Ca3Mg2Ni13 (R-3m): theory against experiment

### Lattice constant c
| source | value | notes |
|---|---|---|
| DFT (PBE) | 36.11 Å | calculated |
| experiment | 36.18 Å | X-ray diffraction |

### Lattice constant a
| source | value | notes |
|---|---|---|
| DFT (PBE) | 4.924 Å | calculated |
| experiment | 4.978 Å | X-ray diffraction |